First-principles data

We ran DFT-HSE06 on CoO$_2$ (cobalt dioxide) (#12) and found that its high-frequency relative permittivity is 8.23, its refractive index (RI) is 2.87, its birefringence Δn is 1.484, its sub-bandgap reflectance is 0.233 and its electronic polarizability is 5.02 Å³ per formula unit.

We ran r²SCAN+U and HSE06 on VOF (Pmn21) (remark: has imaginary modes) and found that its high-frequency relative permittivity is 4.13, its refractive index (RI) is 2.03, its birefringence Δn is 0.169, its sub-bandgap reflectance is 0.116, its electronic polarizability is 4.02 Å³ per formula unit and its highest LO frequency of the IR-active modes is 792 cm^-1.

We ran DFT-HSE06 on Ca3SbN (Pm-3m) and found that its high-frequency relative permittivity is 8.11, its refractive index (RI) is 2.85, its birefringence Δn is 0.000, its sub-bandgap reflectance is 0.231 and its electronic polarizability is 19.1 Å³ per formula unit.

In the lab, CsSbF6 (R-3) shows a refractive index of 1.4 (powder, at 589 nm, in the basal plane, grain immersion in white light). We ran DFT-r2SCAN on CsSbF$_6$ (cesium hexafluoroantimonate) (#148) and found that its high-frequency relative permittivity is 2.04, its ε$_0$ − ε$_∞$ is 2.62, its refractive index (RI) is 1.43, its birefringence Δn is 0.012, its sub-bandgap reflectance is 0.031 and its electronic polarizability is 8.85 Å³ per formula unit.

When ilmenite-type lithium metaarsenate (#148) is calculated with DFT-HSE06, the high-frequency relative permittivity is 3.25, the refractive index (RI) is 1.80, the birefringence Δn is 0.193, the sub-bandgap reflectance is 0.082 and the electronic polarizability is 4.86 Å³ per formula unit.

When Ba$_2$YGaS$_5$ (#2) is calculated with DFT-HSE06, the high-frequency relative permittivity is 4.82, the refractive index (RI) is 2.19, the birefringence Δn is 0.052, the sub-bandgap reflectance is 0.140 and the electronic polarizability is 31.4 Å³ per formula unit.

When Ba$_3$SrO$_4$ (#65) is calculated with DFT-r2SCAN, the high-frequency relative permittivity is 3.81, the ε$_0$ − ε$_∞$ is 50.7, the refractive index (RI) is 1.95, the birefringence Δn is 0.001, the sub-bandgap reflectance is 0.104 and the electronic polarizability is 18.7 Å³ per formula unit.

We ran r²SCAN and r²SCAN+rVV10 on Cu3TaTe3Se (R3m) and found that its high-frequency relative permittivity is 8.34, its ε$_0$ − ε$_∞$ is 0.29, its refractive index (RI) is 2.89, its birefringence Δn is 0.086, its sub-bandgap reflectance is 0.236 and its electronic polarizability is 33.7 Å³ per formula unit.